{"compound": "tetragonal TaPd2Zn", "space_group": "P4/mmm", "method": "PBEsol", "c33 [GPa]": 247.8, "c44 [GPa]": 113.0, "Drude ħω_p (rms average over x, y and z) [eV]": 5.926, "ħω_p,ab [eV]": 6.000, "unscreened plasma frequency along c [eV]": 5.774, "direction-averaged ρλ [10⁻¹⁶ Ω m²]": 9.472}
{"compound": "ScPdCuGe2", "space_group": "I-4m2", "method": "HSE06", "remark": "without LO-TO splitting", "highest optical phonon frequency at Γ [1/cm]": 305}
{"compound": "rhombohedral AlBN2", "space_group": "R3m", "system": "at 1.5 GPa", "method": "HSE06", "theoretical band-gap energy [eV]": 4.20}
{"compound": "CsGaSbH", "space_group": "P3m1", "method": "r2SCAN", "theoretical direct band gap [eV]": 0.951}
{"compound": "rhombohedral ordered Mg0.75Cd0.25Ge2", "space_group": "R-3m", "method": "HSE06", "enthalpy of formation [eV/atom]": 0.05}
{"compound": "rhombohedral CdHg3Sb4As4", "space_group": "R3m", "method": "PBEsol", "atomic volume [Å³/atom]": 25.0}
{"compound": "cubic VCr3", "space_group": "Fm-3m", "method": "r2SCAN", "v_L (polycrystal) [km s⁻¹]": 7.411, "transverse sound velocity v_t of the polycrystalline aggregate [km s⁻¹]": 3.791, "Debye temperature (elastic) [K]": 557.9}
{"compound": "triclinic BeInAlTe3Se", "space_group": "P1", "method": "r2SCAN", "compression modulus [GPa]": 38}
{"compound": "zinc blende MgTe", "expt.": "band gap 3.6 eV", "method": "vdW-DF3-opt1", "theoretical band-gap energy [eV]": 2.33}
{"compound": "hexagonal Ru2Si", "space_group": "P-62m", "system": "cell parameters taken from Co2Si", "method": "HISS", "DOS near E_F (about ±0.2 eV) [states/eV per atom]": 0.146}
{"compound": "MnCo5P", "space_group": "P4/mmm", "method": "AM05", "remark": "doubtful: it includes the strain energy of another functional's geometry", "enthalpy of formation [eV/atom]": -0.20}
{"compound": "monoclinic ordered TiSi0.5Ge0.5", "space_group": "P2/m", "method": "vdW-DF2", "DOS near E_F (about ±0.2 eV) [states/eV per atom]": 0.592}
{"compound": "post-perovskite CaSnO3", "expt.": "CaSnO3 (Pm-3m): volume 10.97 Å³/atom (diffraction)", "method": "PBEsol+D3(BJ)", "atomic volume [Å³/atom]": 11.9}
{"compound": "rhombohedral Sc6InYN8", "space_group": "R3m", "method": "PBEsol", "enthalpy of formation [eV/atom]": -1.73}
{"compound": "Hf3ZrC2N2", "space_group": "P-6m2", "method": "LDA", "enthalpy of formation [eV/atom]": -1.61}
{"compound": "InSb3N2As2", "space_group": "P3m1", "method": "r²SCAN+SOC", "remark": "doubtful: the gap is so narrow that the bands may be inverted", "electron effective mass m* [m_e]": 0.59}